Simulation summary

Calculations on the (100) surface of TaIrZn2 in I-4m2 (10.4 Å film) with HSE06 yield a calculated E$_{gap}$ of 0.00 eV.
With r2SCAN, we obtain for ordered Ga$_{0.8}$Al$_{0.2}$As in Imm2, No. 44 a calculated E$_{gap}$ of 1.23 eV. Experiment gives Ga0.8Al0.2As (alloy, F-43m) a band gap of 1.7 eV (film, host layers of quantum well solar cell).
With r2SCAN, we obtain for the (11$\bar{2}$0) TiAlN$_2$ surface in R$\bar{3}$m, No. 166 (7.2 Å film) a calculated E$_{gap}$ of 0.00 eV.
Calculations on In$_2$GeS$_5$ in P1, No. 1 with HSE06 yield a calculated E$_{gap}$ of 2.75 eV.
With r2SCAN, we obtain for Fe$_2$Pd$_3$Pt$_3$ in Fmmm, No. 69 (remark: not the ground state) a calculated E$_{gap}$ of 0.00 eV.
Calculations on a (110) film of Ti$_3$Co$_2$Cu (about 8 Å thick, with Ir for the outermost Co) with LDA yield a calculated E$_{gap}$ of 0.00 eV.
With PBEsol, we obtain for Lu$_8$O$_8$H$_7$F in R3m, No. 160 a calculated E$_{gap}$ of 2.85 eV.
Calculations on the (010) KAuSe surface in Cmcm, No. 63 (16.3 Å film) with HSEsol yield a calculated E$_{gap}$ of 2.76 eV.
Calculations on the (11$\bar{2}$0) CoCu$_3$In$_6$ surface in P3m1, No. 156 (8.9 Å film) with HSE06 yield a calculated E$_{gap}$ of 0.00 eV.
Calculations on Na$_3$VBr$_6$ in C2, No. 5 with HSE06 yield a calculated E$_{gap}$ of 2.73 eV.
Calculations on Ca$_3$MgS$_2$O$_2$ in Cmmm, No. 65 with HSE06 yield a calculated E$_{gap}$ of 3.72 eV.
With r²SCAN+rVV10, we obtain for the (001) V$_4$GaS$_8$ surface in F$\bar{4}$3m, No. 216 (9.5 Å film) a calculated E$_{gap}$ of 0.00 eV. Experimentally, bulk V4GaS8 (cubic lacunar spinel, F-43m) has a band gap of 0.26 eV (single crystal, 300 K, infrared reflectivity).
With LDA, we obtain for TiNbS$_4$ in P2/m, No. 10 a calculated E$_{gap}$ of 0.00 eV.
With HSE06, we obtain for the (010) surface of Ag2Nb3Se6Te in Amm2 (5.1 Å film) a calculated E$_{gap}$ of 0.00 eV.
Calculations on the (110) Sr$_2$Ni$_3$ surface in Cmce, No. 64 (6.7 Å film) with PBEsol yield a calculated E$_{gap}$ of 0.00 eV.
Calculations on the (100) Y$_2$Rh$_2$Zn surface in C2/c, No. 15 (19.1 Å film) with HSE12s yield a calculated E$_{gap}$ of 0.00 eV.
With HSE06, we obtain for LiO$_3$ (lithium ozonide) in Imm2, No. 44 a calculated E$_{gap}$ of 0.00 eV.
Calculations on the (010) Y$_6$PtZn$_5$ surface in Cmmm, No. 65 (7.4 Å film) with HSE06 yield a calculated E$_{gap}$ of 0.00 eV.
With HSE06, we obtain for the (010) GaAl$_4$PAs$_4$ surface in Cm, No. 8 (4.0 Å film) a calculated E$_{gap}$ of 2.70 eV.
With r²SCAN+SOC, we obtain for Ta$_3$NbIr$_5$ in Imm2, No. 44 a calculated E$_{gap}$ of 0.00 eV.
Calculations on a (001) film of Tl2ZrBr6 (about 12 Å thick (on the ordered crystal's own axes)) with HSE06 yield a calculated E$_{gap}$ of 3.52 eV.
With r2SCAN, we obtain for a sheet of SnZnSe$_2$ in P6$_3$mc, No. 186 (2 layers) a calculated E$_{gap}$ of 0.75 eV.
Calculations on the (0001) surface of Pd2SnSe3 in P-3m1 (5.0 Å film) with HISS yield a calculated E$_{gap}$ of 0.00 eV.
Calculations on a sheet of HfSnPtSe$_6$ in Cm, No. 8 (2 layers) with HSEsol yield a calculated E$_{gap}$ of 1.50 eV.